Simulation summary

crystal; symmetry; system; method; remark; cell volume per atom [Å³/atom]; experiment
Be2ZnSe2Te; I-4m2, tetragonal; -; SevenNet-0 (machine-learned potential); -; 21.2; -
phenanthrene (C14H10); -; at p = 1 GPa; rVV10; -; 8.9; C14H10 (P21) at ambient pressure: volume 10.09 Å³/atom (diffraction)
CdZn5S5Se; P3m1, trigonal; -; DFT (r2SCAN); -; 20.9; -
TiW5Ge2; P-4m2, tetragonal; at p = 12 GPa; DFT (PBEsol); -; 14.4; -
Cs2TlRhCl6; Fm-3m, cubic; -; DFT (PBEsol); -; 29.0; -
Nb2Co7; C2/m, monoclinic; at p = 15 GPa; DFT (r2SCAN); doubtful; 11.5; -
tantalum phosphide (TaP); Fm-3m, cubic; -; HISS; -; 15.7; -
Ag2PdO2; Immm; +2% biaxial strain in the (010) plane; PET-MAD-S 1.6 (machine-learned potential); -; 14.0; unstrained Ag2PdO2 (Immm): volume 13.56 Å³/atom (diffraction)
FePd8Cu2; C2/m, monoclinic; -2% (001) biaxial strain; DFT (PBEsol); -; 13.6; -
Co3RuPtNi3; Fmmm, orthorhombic; -; DFT (PBEsol); -; 11.4; -
TiSi2C3; P3m1, trigonal; at p = 6 GPa; DFT (r2SCAN); -; 10.9; -
alpha-boron; R-3m, rhombohedral; ε_[11-20] = -1.6%, uniaxial; hybrid DFT (HSE06); -; 7.1; unstrained B (R-3m): volume 7.32 Å³/atom (diffraction)
PtCo3Ni; R3m, rhombohedral; ε_[010] = +1.5%, uniaxial; PET-OMat-S (machine-learned potential); -; 12.2; -
CdHgSTe; P3m1, trigonal; +1% (11-20) biaxial strain; DFT (r2SCAN); -; 30.7; -
Ba2In2O5; Ima2; +1% uniaxial strain along [010]; DFT (r2SCAN); -; 17.1; unstrained Ba2In2O5 (Ima2): volume 16.97 Å³/atom (diffraction)
TiO2(B); C2/m; -1% uniaxial strain along [100]; DFT (r2SCAN); -; 11.9; unstrained TiO2 (P42/mnm): volume 10.41 Å³/atom (diffraction)
C2H3P; Cmc2_1, orthorhombic; at p = 4.5 GPa; r2SCAN+D3(BJ); -; 10.0; -
Fe3Pd3Mn2; Pmmm, orthorhombic; +0.8% (001) biaxial strain; PET-OMat-S (machine-learned potential); not the ground state; 14.1; -
RbPrSe2; R-3m, rhombohedral; at p = 0.5 GPa; DFT (PBEsol); -; 31.2; RbPrSe2 (R-3m) at ambient pressure: volume 32.34 Å³/atom (153 K, diffraction)
L12 TiAl3; Pm-3m; -0.75% biaxial strain in the (001) plane; WC; -; 15.2; -
sodium lanthanum titanate (NaLaTi2O6); P4/mmm, tetragonal; -; SevenNet-0 (machine-learned potential); -; 12.0; -
Ga2CrTeO8; Cmmm, orthorhombic; +1.2% (001) biaxial strain; DFT (r2SCAN); -; 10.4; -
NiAs-type scandium monotelluride; P6_3/mmc, hexagonal; -; r2SCAN+rVV10; -; 25.5; -
C8H20AuF6N4P; C2/m, monoclinic; at p = 1 GPa; SevenNet-l3i5+D3(BJ) (machine-learned potential); -; 8.9; C8H20AuF6N4P (C2/m) at ambient pressure: volume 9.40 Å³/atom (90 K, diffraction)